[DFT-PBEsol] FePdAl₂ (space group #123): bulk modulus B = 184 GPa
[Stillinger-Weber (force field)] CdHg₃S₃Te (space group #31): softest optical mode frequency at q = 0 (negative if unstable) = 49.23 cm^-1
[vdW-DF-cx] MgPtPd₂ (space group #123): softest optical mode frequency at q = 0 (negative if unstable) = 126.8 cm^-1
[PBEsol+D3] BiPS₂I₂ (space group #6): calculated Eg = 0.90 eV
[DFT (r2SCAN)] Cs₅F₄Cl (space group #12), [100], [010] shear strain component = +3.38%: softest optical mode frequency at q = 0 (negative if unstable) = 32.85 cm^-1, mean clamped-ion dielectric constant = 2.310, static refractive index n(0) averaged over directions = 1.520
[vdW-DF2] ScIrGa₂ (space group #63), +3% uniaxial deformation along [010], cell otherwise fixed (remark: doubtful: it relaxed to a cell whose proportions differ from the given one's by over 8%): N(E) within ~0.2 eV of EF = 0.717 states/eV per atom, energy relative to the unstrained structure = 6.809 meV atom⁻¹, σ_uniaxial (tensile > 0) = 3.927 GPa
[r²SCAN+D3(BJ)] SiS2 (space group Pna21): formation enthalpy = -0.79 eV per atom; vs measured: SiS2 (Ibam): formation enthalpy = -250 kJ/mol (298 K, thermochemical tables)
[DFT-PBEsol] CoPtB2 (space group Amm2): N(E) within ~0.2 eV of EF = 0.427 states/eV per atom, average vF = 3.984 10⁵ m/s, GH = 84.34 GPa, aggregate Young's modulus Y (VRH) = 231.7 GPa, Poisson's ratio (Hill) = 0.373, longitudinal acoustic velocity (polycrystalline average) = 5.767 km s⁻¹
[DFT (LDA)] Pd₃Cu₂In (space group #187): formation enthalpy = 0.10 eV per atom
[DFT (r2SCAN)] GeSi7 (space group P-4m2): a = 3.866 Å, c-axis lattice parameter = 10.92 Å, crystallographic density Dx = 2.739 g/cm^3, mean nearest-neighbor separation = 2.362 Å, minimum distance from Ge to its nearest neighbors = 2.389 Å, first-shell Ge bond distance (max.) = 2.389 Å
[AM05] Ga₂Al₂P₃Bi (space group #156): N(E) within ~0.2 eV of EF = 0.146 states/eV per atom
[DFT-PBEsol] In₂Ga₂AlP₅ (space group #119): elastic stiffness c13 = 58.65 GPa, elastic stiffness c33 = 114.8 GPa, elastic stiffness c44 = 53.13 GPa, Poisson's ratio (Hill) = 0.273, empirical-model Hv = 6.249 GPa, longitudinal acoustic velocity (polycrystalline average) = 5.665 km s⁻¹
[DFT (r2SCAN)] VRuCoSi₃ (space group #160), +1% (0001) biaxial strain: N(E) within ~0.2 eV of EF = 0.673 states/eV per atom, energy relative to the unstrained structure = 2.998 meV atom⁻¹, mean in-plane stress σ∥ (positive = tensile) = 3.126 GPa
[SevenNet-l3i5 (machine-learned potential)] TiTaO₄ (space group #109): atomic volume = 11.5 Å3/atom
[rev-vdW-DF2] Rb₂PdAs₂ (space group #63): formation enthalpy = -0.49 eV per atom
[DSH] Ba4MgSe5 (space group R-3m): calculated Eg^dir = 3.586 eV